Computed values

1. Br$_6$CsMgSb [P312], at p = 1.5 GPa: HISS volume per atom 36.0 Å^3/atom
2. BaCu2GeS4 [P3121], at 3 GPa: PET-OMat-S (machine-learned potential) volume per atom 21.1 Å^3/atom [lab value: BaCu2GeS4 (P31) at ambient pressure: volume = 21.65 Å³/atom (diffraction)]
3. LaPtAs [I41md], -1.5% biaxial strain in the (110) plane: HSE06 volume per atom 22.2 Å^3/atom
4. Ir$_2$MgSn$_2$ [P$\bar{3}$m1], under biaxial strain of -1.5% in the (11$\bar{2}$0) plane: HISS+SOC volume per atom 18.1 Å^3/atom
5. CdCs$_2$H$_4$ [I4/mmm]: TPSS volume per atom 20.7 Å^3/atom
6. BaSnO3 [Imma]: r²SCAN volume per atom 14.1 Å^3/atom [lab value: BaSnO3 (Pm-3m): volume = 13.87 Å³/atom (diffraction)]
7. WRu3Ga2 [P4/mmm]: PET-MAD-S 1.6 (machine-learned potential) volume per atom 13.9 Å^3/atom
8. Au$_5$Cr [Pmmm]: r²SCAN volume per atom 17.2 Å^3/atom